DFT results

LDA predicts that a slab model of the (101) surface of RbIF (~8 Å thick, indexed on the ordered crystal's axes) has a CBM depth below vacuum of 3.0 eV. r2SCAN gives the point defect As_C in Ge5Si2C (space group Cmm2) (on 1 of 4 sublattice sites) a density of states within about 0.4 eV of the Fermi energy of 0.155 states/eV per atom. r2SCAN gives Fe10CoNi (space group P-1) an atomic volume of 12 Å³ per atom. HSE06 gives a Hf2V2C3(001) slab (space group C2/m) (film thickness 14.9 Å) (remark: doubtful: it includes the strain energy of another functional's geometry) a γ_surf of 2.2 J m-2. MACE-MPA-0 (machine-learned potential) predicts that PdPtOCl2 (space group C2/c) (remark: doubtful: it relaxed to a cell whose proportions differ from the given one's by over 8%) has an atomic volume of 22 Å³ per atom. r2SCAN predicts that TaW4Mo (space group P21/m) has a lattice parameter along the a axis of 5.508 Å, a lattice parameter b of 4.499 Å and a lattice parameter c of 7.818 Å. HSE06 predicts that the neutral point defect Cu_Ti (next to 5 Al, 7 Cu and 4 Ti) in TiCuAl (space group Amm2) (36-atom simulation cell) has a density of states within about 0.4 eV of the Fermi energy of 0.372 states/eV per atom, a spin polarisation in the vicinity of the Fermi level of -0.22 %, a net magnetic moment of the simulation cell (spin only) of 14.71 μ_B and a maximum atom-resolved spin moment of 1.268 μ_B. SevenNet-l3i5 (machine-learned potential) predicts that the (101) surface of Sc2S (space group P4/nmm) (10.1 Å film) has a γ_surf of 1.1 J m-2. HSE06 predicts that Cr4Fe (space group C2/m) has a calculated electronic band gap of 0.0 eV. HSE06 predicts that a (100) film of NbPd8 (about 8 Å thick ({110} on the underlying cubic axes), with Ag for the outermost Pd) has a vacuum work function of 4.3 eV. HSE06 predicts that a Zr3Fe2Rh(110) slab (space group P4/mmm) (film thickness 9.0 Å) has a total magnetic moment per atom of 0.4 μB per atom. PBEsol gives a Zr5C4N(001) slab (space group Immm) (film thickness 16.4 Å) a density of states within about 0.2 eV of the Fermi energy of 0.333 states/eV per atom. r2SCAN+D3(BJ) gives a neutral N vacancy (site 1 of 2) in Y4ZnN3 (space group P63/mmc) (48-atom cell) a density of states within about 0.4 eV of the Fermi energy of 0.439 states/eV per atom. HSE06 gives a neutral Ti vacancy (site 2 of 3) in ZrTi3C2Se2 (space group P3m1) (32-atom cell, from the pure elements) (remark: doubtful: it includes the strain energy of another functional's geometry) a formation energy of 4.4 eV. HSE06 gives a Rh2NiGa3(101) slab (space group P4/mmm) (film thickness 11.3 Å) a vacuum work function of 3.9 eV. GFN1-xTB (tight binding) gives the point defect Sn_As in B2PAs (space group I-42d) (on 1 of 10 sublattice sites) a calculated largest spacing between adjacent energy levels near the Fermi level of 1.464 eV and a calculated highest occupied to lowest unoccupied eigenvalue gap of 0.000 eV. PBEsol predicts that a Ti4CoBi2(101) slab (space group I4/mcm) (film thickness 10.9 Å) has a γ_surf of 1.7 J m-2. r2SCAN+SOC gives the (010) surface of CsAuClF2 (space group C2/m) (9.8 Å film) a CBM depth below vacuum of 5.0 eV. LDA predicts that a 2D sheet of HfTaSe2Te2 (space group Cm) (N = 2 layers) (remark: doubtful) has a vacuum work function of 4.6 eV. HSE06 predicts that PrPdGa (space group Pnma) has a total magnetic moment per atom of 0.7 μB per atom. TM gives a CsCuBr3(100) slab (space group I4/mmm) (film thickness 14.6 Å) an E_vac − E_VBM of 6.1 eV. PET-OMAD-S (machine-learned potential) predicts that Tl substituting for In in SrInP (space group P3m1) (1 in 9) has a substitutional energy of 0.2 eV. mTASK predicts that a RuTlTeO6(11-20) slab (space group P312) (film thickness 7.9 Å) has a total magnetic moment per atom of 0.1 μB per atom. EAM (force field) predicts that MgPd3Au3 (space group P63/m) has an atomic volume of 16 Å³ per atom. r2SCAN gives the point defect Pd_Pt in Hf6PtBi (space group Pm-3) (on 1 of 4 sublattice sites) a lattice parameter along the a axis of 5.507 Å, an average of the 12 shortest interatomic distances from the doping site of 3.077 Å and a volume change per atom of 0.265 %. GFN1-xTB (tight binding) gives the point defect As_Se in TaMo3S7Se (space group P3m1) (on 1 of 4 sublattice sites) a density of states within about 0.4 eV of the Fermi energy of 0.359 states/eV per atom. In the lab, bulk AgCuS (room-temperature orthorhombic (beta), Cmc21) shows a band gap of 0.9 eV (optical diffuse reflectance). HSE06 gives an AgCuS(100) slab (space group Pnma) (film thickness 4.0 Å) a calculated electronic band gap of 0.4 eV. PBEsol gives a slab model of the (110) surface of WIr2Ga (about 10 Å thick, with indium in place of the outermost gallium) a vacuum work function of 4.6 eV. BLYP+D3(BJ) predicts that CsLiTeBr2Cl4 (space group C2) has a calculated electronic band gap of 2.5 eV. PBEsol+DMFT predicts that Ti3CrN4 (space group Pmmm) has a largest long-lived d-shell local moment in the paramagnetic state of 1.661 μ_B and a largest instantaneous d-electron local moment of 2.311 μ_B. WC predicts that CsKNa2Te2 (space group P-3m1) has a calculated electronic band gap of 1.9 eV. r2SCAN+SOC predicts that Sc4GeBiTe2 (space group P2/m) has an atomic volume of 25 Å³ per atom.